{"compound": "RhTa", "space_group": "P4/nmm", "method": "HSE06 hybrid DFT", "remark": "doubtful: it includes the strain energy of another functional's geometry", "formation energy [eV atom⁻¹]": -0.6}
{"compound": "Ag₆Ca₂Zn", "space_group": "P3̄m1", "method": "PET-MAD-S 1.6 (machine-learned potential)", "minimum optical phonon frequency ω_min at the Γ point (imaginary modes negative) [cm⁻¹]": 61.35}
{"compound": "A15 SbV₃", "system": "substitutional As impurity at the Sb site, 1 out of 8", "method": "optB88-vdW", "average DOS within approximately ±0.4 eV of the Fermi level [states/eV per atom]": 0.877}
{"compound": "SrPtZn", "space_group": "P-6m2", "system": "(11-20) surface, 4.3 Å film", "method": "HSE12s+SOC", "computed band gap [eV]": 0.0}
{"compound": "CsO4Br", "space_group": "I41/amd", "system": "(001) surface, 7.4 Å film", "method": "BLYP", "E_vac − E_CBM [eV]": 3.2}
{"compound": "rock-salt GaN", "space_group": "Fm-3m", "system": "Br substituting for N, 1 in 27", "method": "DFT-LDA", "remark": "doubtful: it includes the strain energy of another functional's geometry", "energy of substitution [eV]": 4.2}
{"compound": "Rb₂Se₄Sn₂Sr", "space_group": "C2/m", "system": "substitutional P impurity at the Se site (7-fold site), 1 out of 12", "method": "DFT (PBEsol)", "energy of substitution [eV]": 2.1}
{"compound": "CoGePt", "system": "(010)-oriented film, ~9 Å thick, indexed on the ordered crystal's axes, outermost Co replaced by Ru", "method": "DFT (PBEsol)", "WF [eV]": 4.9}
{"compound": "Ga3AlN4", "space_group": "P3m1", "measured": "Ga3AlN4 (alloy, P63mc): band gap 3.95 eV (film, 106 nm, 300 K, spectroscopic ellipsometry)", "method": "MS2", "computed largest Eg near the Fermi energy [eV]": 2.443, "computed energy of the lowest unoccupied state relative to the highest occupied state [eV]": 2.443}
{"compound": "Al₂NPTi₆", "space_group": "C2/m", "method": "BEEF-vdW", "formation energy [eV atom⁻¹]": -0.7}
{"compound": "CaRuCoSi2", "space_group": "I-4m2", "method": "HSEsol", "average DOS within approximately ±0.2 eV of the Fermi level [states/eV per atom]": 0.401}
{"compound": "Cu₇In", "space_group": "Fm3̄m", "system": "neutral vacant In site, 32-atom cell, In-rich growth conditions", "method": "DFT-LDA", "remark": "doubtful: it includes the strain energy of another functional's geometry", "formation enthalpy [eV]": 1.6}
{"compound": "Hg₂LiS₄Tl", "space_group": "I4̄2m", "system": "substitutional Au impurity at the Hg site, 1 out of 8", "method": "HSE06 hybrid DFT", "computed energy of the lowest unoccupied state relative to the highest occupied state [eV]": 0.000, "maximum site-projected spin moment [μB]": 0.245}
{"compound": "Cd₂Hg₄S₅Te", "space_group": "P3", "method": "PET-OMat-S (machine-learned potential)", "bulk modulus B [GPa]": 47}
{"compound": "BaMg4GeSi2", "space_group": "P4/mmm", "system": "neutral Mg-on-Ge antisite, 32-atom cell", "method": "DFT-LDA", "average DOS within approximately ±0.4 eV of the Fermi level [states/eV per atom]": 0.246}
{"compound": "Cu₃Pt₄", "space_group": "R3", "system": "substitutional Au impurity at the Pt site (site 1 of 2), 1 out of 16", "method": "WC", "remark": "doubtful: it includes the strain energy of another functional's geometry", "energy of substitution [eV]": 0.3}